DFT results

| formula | space group | case | functional | remark | result | measured |
|---|---|---|---|---|---|---|
| Cd3SSeTe | P3m1 | Te_Se[0] (site 2 of 2), 36-atom simulation cell | HSEsol | - | calculated max. energy gap near E$_F$ 0.680 eV; calculated energy gap between occupied and unoccupied states 0.680 eV | - |
| CsTlSnF$_6$ | P3m1 | neutral F$_\text{i}$ center, 27 atoms per supercell | PW91 | - | calculated max. energy gap near E$_F$ 3.039 eV; calculated energy gap between occupied and unoccupied states 0.386 eV | - |
| W$_3$MoSSe$_7$ | P3m1 | neutral V$_\text{Se}$ center (site 2 of 7), 36 atoms per supercell | GFN1-xTB (tight binding) | - | calculated max. energy gap near E$_F$ 0.508 eV; calculated energy gap between occupied and unoccupied states 0.508 eV | - |
| zinc silicate-II | - | - | PBE | - | calculated max. energy gap near E$_F$ 2.696 eV; calculated energy gap between occupied and unoccupied states 2.696 eV | Zn2SiO4 (willemite, R-3): band gap 5.4 eV |
| LiLa$_4$AuO$_8$ | Cmmm | neutral H$_\text{i}$ center, 28 atoms per supercell | PBE+D3 | - | calculated max. energy gap near E$_F$ 0.926 eV; calculated energy gap between occupied and unoccupied states 0.299 eV | - |
| In$_7$Te$_{10}$ | R32 | - | HSE06@PBE | - | calculated max. energy gap near E$_F$ 1.652 eV; calculated energy gap between occupied and unoccupied states 1.652 eV | - |
| InGa$_2$AlO$_6$ | R3 | neutral Al$_\text{Ga}$ center (site 2 of 2), 40 atoms per supercell | PBEsol | - | calculated max. energy gap near E$_F$ 2.675 eV; calculated energy gap between occupied and unoccupied states 2.675 eV | - |
| In$_3$GaAl$_2$N$_6$ | P3m1 | neutral Al$_\text{In}$ center (site 2 of 3), 36 atoms per supercell | HSE06@PBE | - | calculated max. energy gap near E$_F$ 1.754 eV; calculated energy gap between occupied and unoccupied states 1.754 eV | - |
| ZrTi3O8 | Cm | - | PBEsol0 | - | calculated max. energy gap near E$_F$ 5.109 eV; calculated energy gap between occupied and unoccupied states 5.109 eV | - |
| α-silicon nitride | - | - | r²SCAN+D3(BJ) | - | calculated max. energy gap near E$_F$ 5.303 eV; calculated energy gap between occupied and unoccupied states 5.303 eV | optical gap 5.6 eV (powder, diffuse reflectance edge) |
| silver chromium diselenide | R3m | - | PBEsol | - | calculated max. energy gap near E$_F$ 0.279 eV; calculated energy gap between occupied and unoccupied states 0.279 eV | band gap 0.5 eV (ordered layered phase, single crystal, optical conductivity from reflectivity) |
| zhangpeishanite (BaFCl) | - | - | PBE | - | calculated max. energy gap near E$_F$ 5.442 eV; calculated energy gap between occupied and unoccupied states 5.442 eV | - |
| Ta$_3$NbO$_{10}$ | Pm | neutral V$_\text{O}$ center (site 3 of 10), 28 atoms per supercell | PBEsol | - | calculated max. energy gap near E$_F$ 1.614 eV; calculated energy gap between occupied and unoccupied states 0.488 eV | - |
| BaSrF$_2$ClI | Pm | Te$_\text{Cl}$ center (9-fold site), 12.5% Te substitution | HSE06+D3(BJ)-ATM | - | calculated max. energy gap near E$_F$ 2.915 eV; calculated energy gap between occupied and unoccupied states 1.462 eV; total magnetization of the cell 1 μ_B; highest spin magnetic moment among all atomic sites 0.565 μ_B | - |
| BaCu$_2$Se$_2$ | I4/mmm | S$_\text{Se}$ center, sublattice concentration 1/10 | r²SCAN | - | calculated max. energy gap near E$_F$ 0.710 eV; calculated energy gap between occupied and unoccupied states 0.710 eV | undoped BaCu2Se2 (Pnma): band gap 1.63 eV (diffuse reflectance) |
| 2H-zinc(II) sulfide | - | neutral V$_\text{S}$ center, (0001)-oriented, in-plane biaxial strain of -0.5%, supercell size 36 atoms | RPBE | - | calculated max. energy gap near E$_F$ 2.307 eV; calculated energy gap between occupied and unoccupied states 2.307 eV | undoped ZnS (2H, P63mc): band gap 3.91 eV (2 K, gap at Gamma) |
| RhAlO$_3$ | P6$_3$/mmc | - | HSE06 | - | calculated max. energy gap near E$_F$ 3.849 eV; calculated energy gap between occupied and unoccupied states 3.849 eV | - |
| Li$_2$TaNbO$_6$ | R3 | neutral V$_\text{O}$ center (site 2 of 2), 40 atoms per supercell | HSE06@PBE | - | calculated max. energy gap near E$_F$ 4.076 eV; calculated energy gap between occupied and unoccupied states 1.102 eV | - |
| anhydrous sodium sulfate-V | - | neutral Na$_\text{i}$ center, 42 atoms per supercell | PBE | - | calculated max. energy gap near E$_F$ 5.188 eV; calculated energy gap between occupied and unoccupied states 0.000 eV | - |
| demicheleite-(I) (bismuth sulfide iodide) | - | Se$_\text{S}$ center, sublattice concentration 1/8 | LDA | - | calculated max. energy gap near E$_F$ 1.429 eV; calculated energy gap between occupied and unoccupied states 1.429 eV | undoped BiSI (Pnma): band gap 1.5 eV (powder, room-temperature diffuse reflectance) |
| 2H-tin(IV) sulfide | P$\bar{3}$m1 | Sb$_\text{Sn}$ center, -1.2% (0001) epitaxial strain, dopant fraction 1/9 | LDA | - | calculated max. energy gap near E$_F$ 0.325 eV; calculated energy gap between occupied and unoccupied states 0.000 eV | SnS2 (P-3m1): band gap 2.21 eV (single crystal, grown by chemical vapor transport) |
| β-gallia | C2/m | N$_\text{O}$ center (site 3 of 3), sublattice concentration 1/18 | PBE0@PBE | - | calculated max. energy gap near E$_F$ 3.942 eV; calculated energy gap between occupied and unoccupied states 3.942 eV; total magnetization of the cell 1 μ_B; highest spin magnetic moment among all atomic sites 0.300 μ_B | undoped Ga2O3 (C2/m): band gap 4.9 eV (bulk) |
| SnGeTiSiO$_8$ | Imm2 | - | RPBE | - | calculated max. energy gap near E$_F$ 1.806 eV; calculated energy gap between occupied and unoccupied states 1.806 eV | - |
| 4H-lead diiodide | - | Bi$_\text{Pb}$ center, sublattice concentration 1/8 | r²SCAN+rVV10 | doubtful: the moment doesn't fit the electron count, so bands are partly filled on this k-mesh | calculated max. energy gap near E$_F$ 1.946 eV; calculated energy gap between occupied and unoccupied states 0.000 eV | PbI2 (P63mc): band gap 2.54 eV (nanostructure, 6 nm, 4 K, band-edge exciton photoluminescence peak wavelength) |